Cu₃Pd₄Ge (No. 139), (001) biaxial strain, ε = +1.2% by r2SCAN => perpendicular strain ε⊥ along the (001) normal -1.469 %
rock-salt indium arsenide (No. 225), pressure: 3 GPa by SevenNet-0 (machine-learned potential) => cell volume per atom 23 Å^3/atom; vs measured: InAs (F-43m) at ambient pressure: volume = 27.79 Å³/atom (diffraction)
TiSn2PtSe8 (P2/m), on the lattice of ZrSn2PtSe8 by HSE06+D3 => avg. NN distance rNN 2.566 Å, average distance from the Ti site to its 6 nearest neighbors 2.602 Å
Ag4SiGeS6 (Cm) by PBEsol+D3(BJ) => hole effective mass (harmonic mean over directions) 0.946 m0